First-principles data

Formula  Space group  System  Method  Result  experimental value
Ga1 O6 Sc3  R-3  -  DFT-HSE06  calculated lowest direct bandgap 6.38 eV; density 4.40 g/cc; energy relative to competing phases 18 meV/atom  -
Mn4 O15 Sr7  P21/c  -  DFT-r2SCAN  calculated lowest direct bandgap 2.57 eV  -
Hg2 Mg1 Se3  Imm2  -  DFT-HSE06  calculated lowest direct bandgap 0.93 eV; calculated energy gap including spin-orbit interaction 0.83 eV; density 6.46 g/cc; energy relative to competing phases 10 meV/atom  -
In1 O4 Sb1  Cmmm  -  DFT-HSE06  calculated lowest direct bandgap 2.52 eV; calculated energy gap including spin-orbit interaction 2.53 eV  -
1T-GeS2  P-3m1  no spin  r2SCAN+rVV10  calculated lowest direct bandgap 1.49 eV  -
CuAu-ordered InAlAs2  P-4m2  -  DFT-HSE06  calculated lowest direct bandgap 1.46 eV; density 4.75 g/cc; energy relative to competing phases 14 meV/atom  -
O6 Sb1 Sc1 Zn2  R3  -  DFT-HSE06  calculated lowest direct bandgap 4.53 eV; calculated energy gap including spin-orbit interaction 4.52 eV  -
Ag1 Br3 Pb1  Cmcm  -  DFT-HSE06  calculated lowest direct bandgap 2.95 eV  -
Cl7 Na1 Pb3  Cmcm  -  DFT-HSE06  calculated lowest direct bandgap 4.44 eV  -
Mg2 Te3 Zn1  Cc  -  DFT-HSE06  calculated lowest direct bandgap 2.87 eV; calculated energy gap including spin-orbit interaction 2.58 eV  -
Bi16GeO19(SO3)7  P1  -  DFT-HSE06  calculated lowest direct bandgap 3.80 eV; calculated energy gap including spin-orbit interaction 3.04 eV; density 7.55 g/cc; energy relative to competing phases 77 meV/atom  -
ZnSc2Se4  Fd-3m  -  DFT-HSE06  calculated lowest direct bandgap 1.01 eV; calculated energy gap including spin-orbit interaction 0.85 eV  band gap 1.33 eV (powder, band-to-band photoluminescence peak), band gap 1.35 eV (powder, diffuse reflectance)
La2 O9 Si3  P63/m  -  DFT-HSE06  calculated lowest direct bandgap 6.31 eV; calculated energy gap including spin-orbit interaction 6.10 eV  -
Cl6 Gd3 N1  P-1  -  DFT-HSE06  calculated lowest direct bandgap 4.98 eV  -
Ge2 Ni1 O6 Zn1  C2/c  -  DFT-HSE06  calculated lowest direct bandgap 3.77 eV; density 5.47 g/cc; energy relative to competing phases 43 meV/atom  -
Cd1 Hg2 Se2 Te1  Imm2  -  DFT-HSE06  calculated lowest direct bandgap 0.28 eV; calculated energy gap including spin-orbit interaction 0.11 eV  -
Ag1 Al1 Cd2 S4  Pmn21  -  DFT-HSE06  calculated lowest direct bandgap 2.63 eV; calculated energy gap including spin-orbit interaction 2.62 eV; density 4.32 g/cc; energy relative to competing phases -3 meV/atom  -
F1 O12 Sn5 Ta3  P63/m  -  DFT-HSE06  calculated lowest direct bandgap 3.73 eV  -
B2 Ca1 Ga2 O7  R32  -  DFT-HSE06  calculated lowest direct bandgap 5.79 eV; density 3.14 g/cc; energy relative to competing phases 18 meV/atom  -
ZnGeO3 ilmenite  -  -  DFT-HSE06  calculated lowest direct bandgap 4.56 eV; calculated energy gap including spin-orbit interaction 4.37 eV  -
B1 F3 N4 S4  P21/c  -  DFT-HSE06  calculated lowest direct bandgap 2.47 eV  -
CdGeO3 ilmenite  R-3  -  DFT-HSE06  calculated lowest direct bandgap 3.59 eV  -
As3 In4 P1  Pmm2  -  DFT-HSE06  calculated lowest direct bandgap 0.64 eV; calculated energy gap including spin-orbit interaction 0.54 eV  -
NaSbSe2  R-3m  -  DFT-HSE06  calculated lowest direct bandgap 1.41 eV; calculated energy gap including spin-orbit interaction 1.08 eV  NaSbSe2 (Fm-3m): band gap 1.3 eV (298 K, approximate)
O7 Ta2 Zn2  Fd-3m  -  DFT-HSE06  calculated lowest direct bandgap 3.67 eV; calculated energy gap including spin-orbit interaction 3.46 eV  -
B2 K1 Nb1 O6  Pmn21  -  HSE06+D3  calculated lowest direct bandgap 5.29 eV; calculated energy gap including spin-orbit interaction 5.04 eV; density 3.15 g/cc; energy relative to competing phases 29 meV/atom  -
Ag2 O3 Ti1  C2/c  -  DFT-HSE06  calculated lowest direct bandgap 2.70 eV; calculated energy gap including spin-orbit interaction 2.62 eV  -
Ba1 Bi1 Ce1 O6 Sr1  P-1  -  DFT-HSE06  calculated lowest direct bandgap 1.71 eV  -
Ba2 Cu3 S6 V1  C2/c  -  HSEsol  calculated lowest direct bandgap 1.73 eV; density 4.64 g/cc; energy relative to competing phases 24 meV/atom  -
Ge1 In1 Te3  R-3  -  HSE06+D3  calculated lowest direct bandgap 1.05 eV; calculated energy gap including spin-orbit interaction 0.74 eV; density 6.42 g/cc; energy relative to competing phases -27 meV/atom  -
B1 Cu1 Hg2 Se4  I-42m  -  DFT-HSE06  calculated lowest direct bandgap 0.85 eV; calculated energy gap including spin-orbit interaction 0.74 eV  -
Sr2MgP2  Cmc21  -  DFT-HSE06  calculated lowest direct bandgap 2.21 eV; calculated energy gap including spin-orbit interaction 1.97 eV  -